{"formula": "R8 Si", "sg": "R-3", "experiment": "Si (Fd-3m): shear modulus 68.1 GPa (Voigt average of single-crystal constants), Young's modulus 179 GPa (single crystal, 298 K, whisker), Vickers hardness 12 GPa, longitudinal speed of sound 8.4 km/s (298 K); Si (cubic, Fd-3m): Poisson's ratio 0.28", "xc": "EDIP (force field)", "remark": "doubtful: it relaxed to a cell whose proportions differ from the given one's by over 8%", "Hill-averaged shear modulus GH [GPa]": 12.37, "Young's modulus (Voigt–Reuss–Hill average) [GPa]": 35.67, "ΔE vs. the cubic diamond phase [meV atom⁻¹]": 272.3, "polycrystalline Poisson's ratio ν (Hill average)": 0.441, "HV (empirical estimate) [GPa]": 1.868, "aggregate compressional wave velocity VP [km/s]": 6.841}
{"formula": "Mo2TiNbSi8", "sg": "Pm, No. 6", "xc": "PET-OMAD-S (machine-learned potential)", "Hill-averaged shear modulus GH [GPa]": 86.14, "Young's modulus (Voigt–Reuss–Hill average) [GPa]": 219.4, "polycrystalline Poisson's ratio ν (Hill average)": 0.274, "aggregate compressional wave velocity VP [km/s]": 7.054, "polycrystalline shear wave velocity [km/s]": 3.937, "Debye temperature ΘD from the average sound velocity [K]": 543.0}
{"formula": "AlIn7P6As2", "sg": "Pm, No. 6", "xc": "MACE-MPA-0+D3(BJ) (machine-learned potential)", "Hill-averaged shear modulus GH [GPa]": 27.10, "Young's modulus (Voigt–Reuss–Hill average) [GPa]": 72.18}
{"formula": "rock-salt ZrC", "experiment": "shear modulus 166 GPa (polycrystal, 298 K), Young's modulus 400 GPa (ceramic, typical value), C11 472 GPa (single crystal, 298 K, carbon-deficient, ZrC0.89 to ZrC0.94), Poisson's ratio 0.2 (single crystal, 298 K), longitudinal speed of sound 8.24 km/s (298 K)", "xc": "PBEsol", "remark": "doubtful", "Hill-averaged shear modulus GH [GPa]": 169.8, "Young's modulus (Voigt–Reuss–Hill average) [GPa]": 411.0, "elastic constant C11 [GPa]": 498.2, "polycrystalline Poisson's ratio ν (Hill average)": 0.211, "aggregate compressional wave velocity VP [km/s]": 8.297, "polycrystalline shear wave velocity [km/s]": 5.024}
{"formula": "FeWB8", "sg": "C2/m, No. 12", "xc": "PET-OMat-S (machine-learned potential)", "Hill-averaged shear modulus GH [GPa]": 189.5, "Young's modulus (Voigt–Reuss–Hill average) [GPa]": 458.8, "polycrystalline Poisson's ratio ν (Hill average)": 0.211, "aggregate compressional wave velocity VP [km/s]": 8.730, "polycrystalline shear wave velocity [km/s]": 5.286, "Debye temperature ΘD from the average sound velocity [K]": 870.2}
{"formula": "Cd2SeTe", "sg": "P-4m2", "xc": "PBE", "Hill-averaged shear modulus GH [GPa]": 13.58, "Young's modulus (Voigt–Reuss–Hill average) [GPa]": 36.59, "elastic constant C11 [GPa]": 62.60, "elastic constant C12 [GPa]": 23.43, "elastic constant C13 [GPa]": 34.29}
{"formula": "TaTiBa2O6", "sg": "P4/mmm, No. 123", "xc": "MACE-MPA-0 (machine-learned potential)", "Hill-averaged shear modulus GH [GPa]": 86.64, "Young's modulus (Voigt–Reuss–Hill average) [GPa]": 216.8, "elastic constant C11 [GPa]": 292.2, "elastic constant C12 [GPa]": 99.24, "elastic constant C13 [GPa]": 87.53, "elastic constant C33 [GPa]": 199.8}
{"formula": "CdNa2Si", "sg": "F-43m, No. 216", "xc": "PBE", "Hill-averaged shear modulus GH [GPa]": 14.83, "Young's modulus (Voigt–Reuss–Hill average) [GPa]": 38.65, "elastic constant C11 [GPa]": 50.39, "elastic constant C12 [GPa]": 23.94, "elastic constant C44 [GPa]": 16.00, "polycrystalline Poisson's ratio ν (Hill average)": 0.303}